Computed values

Compound  Symmetry  expt.  Method  V/N [Å³/atom]
NbTlO4  P2/c, No. 13  -  r2SCAN  13
Bi2O2Se (bismuth oxyselenide)  I4/mmm, No. 139  volume 18.49 Å³/atom (diffraction)  r2SCAN  19